## tetragonal MgScAg2 in P4/mmm
PET-MAD-S 1.6 (machine-learned potential) results
energy of mixing from ScAg and MgAg in the Pm-3m structure: 46.72 meV/atom

## hexagonal Rb2CO3 in P63/mcm, (10-11)-oriented surface, film thickness 6.1 Å
DFT-PBE results
electron affinity: 0.89 eV

## K2NaGaAs2 in C2/c, Pb substituting for Ga, 1 in 4
DFT-PBEsol results
substitution energy: 1.20 eV

## cubic VNiSi in F-43m, (110)-oriented surface, film thickness 7.7 Å
DFT-PBEsol results
work function: 4.88 eV

## orthorhombic PtNiGeSi in Pmn21, (100)-oriented surface, film thickness 7.0 Å
DFT-PBEsol results
work function: 4.85 eV

## SnSeS, (110) film, about 8 Å thick ({100} on the underlying cubic axes), with O for the outermost S
DFT-PBE results
electron affinity: 5.30 eV

## alpha-PbO2-type GeO2, (100)-oriented surface, film thickness 8.8 Å
HSE06@PBE results
electron affinity: 6.47 eV

## GeBi2Te4, neutral vacant bismuth site (Va_Bi) (site 2 of 2) in a sheet, in-plane strain εxx = εyy = +1%, 28 atoms per cell
DFT-PBEsol results
height between the outermost atoms: 10.98 Å
mean outward shift of the defect site's first shell of neighbours: -0.158 Å
largest shift of a host atom: 0.313 Å

## rhombohedral InB2P3 in R3, boron-site tin (Sn_B) (4-fold site), doped with 25% tin
PBE+D2 results
calculated gap between filled and empty levels: 0.000 eV

## L1₁-ordered PtCu, (10-10)-oriented surface, film thickness 6.3 Å
PET-OMat-S (machine-learned potential) results
surface energy: 1.83 J/m2

## Ba2LaTaO6 in R-3, N substituting for O, 16.7% N
HSE06@PBE results
calculated widest gap near the Fermi level: 1.900 eV
calculated gap between filled and empty levels: 1.254 eV
net spin moment of the cell: 1 μB
largest spin moment on one atom: 0.266 μB

## orthorhombic Cd3ZnTe2Se2 in Cmm2
SCAN results
calculated band gap: 0.76 eV

## monoclinic YScN2 in C2/m
DFT-PBEsol results
shortest distance between two atoms: 2.244 Å

## trigonal TiMoS2Se2 in P3m1, selenium-site arsenic (As_Se) (next to 3 Ti), 1-in-8 replacement
r2SCAN+D3(BJ) results
lattice constant a: 3.300 Å
lattice constant c: 12.48 Å
mean distance from the doped site to its 3 nearest neighbours: 2.637 Å
change in volume per atom: -0.780 %

## CoCuAl2 in Cmme, (110) surface, 8.5 Å film
DFT (LDA) results
remark: doubtful: it includes the strain energy of another functional's geometry
surface energy: 1.87 J/m2

## trigonal Ge2As2Te5 in P-3m1, neutral vacant arsenic site (Va_As), calculated in a cell of 36 atoms
rev-vdW-DF2 results
mean outward shift of the defect site's first shell of neighbours: -0.021 Å
largest shift of a host atom: 0.317 Å

## stishovite (SiO2)
DFT-r2SCAN results
calculated band gap: 6.77 eV
experimental value: optical gap = 8.75 eV (single crystal, 290 K, optical absorption threshold)

## orthorhombic Zn5S3SeTe in Imm2
PET-OMat-S (machine-learned potential) results
volume: 22.6 Å³/atom

## trigonal FeCo2 in P-3m1, (0001)-oriented surface, film thickness 18.5 Å
DFT-PBEsol results
net moment: 1.98 μB/atom

## RbSrCO3F in P-6m2, (11-20) surface, 7.9 Å film
DFT-r2SCAN results
mean distance to the nearest neighbour: 1.841 Å
distance between the film's outermost nuclei: 7.409 Å
shortest distance between two atoms: 1.263 Å

## VFe in R-3m
DFT-PBEsol results
volume: 11.4 Å³/atom
experimental value: VFe (Pm-3m): volume = 12.32 Å³/atom (diffraction)

## monoclinic Al3GaTe2Se2 in C2
AM05 results
calculated band gap: 0.00 eV

## rhombohedral Al2InGaO6 in R3
DFT-PBEsol results
energy of formation: -2.44 eV/atom

## rhombohedral LuRuS2 in R-3m, (11-20)-oriented surface, film thickness 3.9 Å
PET-OMat-S (machine-learned potential) results
surface energy: 0.70 J/m2

## A15 Mo3Ir, iridium-site cobalt (Co_Ir), 1-in-8 replacement
DFT-PBEsol results
substitution energy: 0.67 eV

## trigonal NbMoS3Se in P3m1, sulfur-site bromine (Br_S) (site 3 of 3), 1-in-12 replacement
rev-vdW-DF2 results
density of states within about 0.4 eV of the Fermi level: 0.284 states/eV per atom

## orthorhombic RuAsP in Pmn21
MACE-MPA-0 (machine-learned potential) results
shear modulus (Hill average): 112.4 GPa
Young's modulus (Hill average): 279.5 GPa
Poisson's ratio (Hill average): 0.243
longitudinal speed of sound in a polycrystal: 6.761 km/s
transverse speed of sound in a polycrystal: 3.939 km/s
elastic Debye temperature: 518.3 K

## AgHf2N3 in R-3m, (11-20) surface, 8.2 Å film
DFT-PBEsol results
ionization energy: 4.25 eV

## trigonal In2GaAs3 in P3m1, (11-20)-oriented surface, film thickness 8.4 Å
PET-MAD-S 1.6 (machine-learned potential) results
surface energy: 0.55 J/m2

## triclinic In2Ga4ScAlO12 in P1
DFT-PBE results
remark: doubtful: it includes the strain energy of another functional's geometry
energy of formation: -2.04 eV/atom

## rhombohedral NaBiS2 in R-3m
HSE06@PBE results
calculated band gap: 2.11 eV
experimental value: NaBiS2 (alloy, Fm-3m): band gap = 1.4 eV (nanostructure, optical absorption)

## rhombohedral Sn9Se17Cl in R3m
r2SCAN+D3(BJ) results
lattice constant a: 11.49 Å
lattice constant c: 18.71 Å